r²SCAN predicts that Ac4Pt3Te [P63/mmc] has a bulk elastic modulus of 64 GPa. HSE gives Ag2Mo2O7 [P-1] a calculated E<sub>g</sub>^dir of 3.11 eV and a bandgap calculated with spin–orbit coupling (SOC) of 3.03 eV. Measurements on it find a smallest direct gap of 2.71 eV (diffuse reflectance) and a band gap of 2.63 eV (diffuse reflectance).